Computed values

When FeTa$_{3}$ [Pm$\bar{3}$n] is calculated with r2SCAN+rVV10, the average volume per atom is 15.9 Å³/atom. We ran vdW-DF-C09 on TiPbBa$_{2}$O$_{6}$ [Fm$\bar{3}$m] (+1% equibiaxial strain in (001)) and found that its average volume per atom is 14.4 Å³/atom. When Al$_{4}$Ni$_{2}$PtCo [P4mm] is calculated with DFT (PBEsol), the average volume per atom is 12.3 Å³/atom. We ran SevenNet-l3i5 (machine-learned potential) on Zr$_{3}$P$_{4}$ [I$\bar{4}$3d] and found that its average volume per atom is 17.6 Å³/atom. When Sr3Ru2Se7 [I4/mmm] is calculated with DFT (PBEsol), the average volume per atom is 23.6 Å³/atom. When AlGaPd$_{2}$Mg$_{4}$ [P$\bar{6}$] is calculated with DFT (PBEsol), the average volume per atom is 17.7 Å³/atom. We ran DFT (PBEsol) on NbP$_{2}$ [C2/m] (-3% equibiaxial strain in (010)) and found that its average volume per atom is 15.0 Å³/atom. When IrLaSiP [P4/nmm] is calculated with HSE06 hybrid DFT, the average volume per atom is 19.8 Å³/atom. When Al$_{5}$Cu$_{2}$NiCoRu [Amm2] (uniaxial strain ∥ [001]: -2.4%) is calculated with DFT (PBEsol), the average volume per atom is 12.2 Å³/atom. We ran PET-OMAD-S+D3(BJ) (machine-learned potential) on As$_{2}$Se$_{3}$ [C2/m] (uniaxial strain ∥ [010]: +2%) and found that its average volume per atom is 21.4 Å³/atom. Experiment gives unstrained As2Se3 (C2/m) a volume of 23.13 Å³/atom (diffraction). We ran DFT (PBEsol) on WV$_{2}$O$_{8}$ [Cmm2] (+1% equibiaxial strain in (001)) and found that its average volume per atom is 12.9 Å³/atom. When Zn$_{2}$Ni$_{9}$Fe [P4/mmm] (external pressure of 2.5 GPa) is calculated with r2SCAN meta-GGA, the average volume per atom is 10.8 Å³/atom. When Nb6Fe7 [R-3m] (at 2 GPa) is calculated with PET-OMat-S (machine-learned potential), the average volume per atom is 14.0 Å³/atom. When BiLaRb$_{2}$S$_{4}$ [P2/m] (external pressure of 2 GPa) is calculated with r2SCAN meta-GGA, the average volume per atom is 28.6 Å³/atom. When Nb$_{2}$Ti$_{2}$Si$_{3}$ [R$\bar{3}$m] is calculated with MACE-MPA-0 (machine-learned potential), the average volume per atom is 16.8 Å³/atom. When MnPd3Zn4 [P4/mmm] (-2% biaxial strain in the (001) plane) is calculated with MACE-MPA-0 (machine-learned potential), the average volume per atom is 14.3 Å³/atom. When BiMgKI$_{6}$ [P312] is calculated with PET-OMAD-S (machine-learned potential), the average volume per atom is 42.7 Å³/atom. When W$_{3}$Ti$_{5}$CN$_{3}$ [Imm2] is calculated with SevenNet-l3i5 (machine-learned potential), the average volume per atom is 12.4 Å³/atom. We ran DFT (PBEsol) on Fe$_{12}$Pt$_{3}$Co [P4/mmm] and found that its average volume per atom is 12.2 Å³/atom. When Cs2InBiI6 [Fm-3m] (-1.5% biaxial strain in the (111) plane) is calculated with HSE06 hybrid DFT, the average volume per atom is 49.9 Å³/atom. When Sc5Ag4In [P4/mmm] is calculated with vdW-DF3-opt1, the average volume per atom is 19.8 Å³/atom. We ran SCAN+rVV10 on PuGe$_{3}$ [Pm$\bar{3}$m] (remark: not the ground state) and found that its average volume per atom is 18.2 Å³/atom. We ran r2SCAN meta-GGA on InTi$_{2}$N [P6$_{3}$/mmc] (+1.6% equibiaxial strain in (10$\bar{1}$0)) and found that its average volume per atom is 14.7 Å³/atom. We ran SevenNet-l3i5 (machine-learned potential) on Au9In3Bi2Sb [R3] and found that its average volume per atom is 23.4 Å³/atom. We ran BEEF-vdW on C22H10Cl4N2 [P-1] (at 1.5 GPa) and found that its average volume per atom is 12.1 Å³/atom. In the lab, C22H10Cl4N2 (P-1) at ambient pressure shows a volume of 12.57 Å³/atom (174 K, diffraction). We ran vdW-DF3-opt2 on Mg2AuAlTe4 [I-42m] and found that its average volume per atom is 32.0 Å³/atom. When Mg$_{4}$SSe$_{3}$ [Amm2] (+3.6% equibiaxial strain in (001)) is calculated with PET-OMAD-S (machine-learned potential), the average volume per atom is 25.6 Å³/atom. We ran PET-MAD-S 1.6+D3(BJ) (machine-learned potential) on C$_{7}$H$_{4}$Br$_{2}$O [P2$_{1}$/m] (+3% equibiaxial strain in (010)) and found that its average volume per atom is 13.3 Å³/atom. When unstrained C7H4Br2O (P21/m) is measured, the volume is 12.96 Å³/atom (123 K, diffraction). We ran MACE-MPA-0 (machine-learned potential) on CuPtNiTi [Pmmm] (external pressure of 6 GPa) and found that its average volume per atom is 13.0 Å³/atom. When Ti3AlC2 [P63/mmc] is calculated with HSE03, the average volume per atom is 12.5 Å³/atom. When C$_{7}$H$_{3}$ClN$_{2}$O$_{2}$ [P$\bar{1}$] (+0.75% equibiaxial strain in (001)) is calculated with HSE06+D3, the average volume per atom is 12.8 Å³/atom. Experiment gives unstrained C7H3ClN2O2 (P-1) a volume of 12.91 Å³/atom (294 K, diffraction). When In$_{2}$Ni$_{12}$VTa [I4/mmm] is calculated with r2SCAN meta-GGA, the average volume per atom is 12.0 Å³/atom.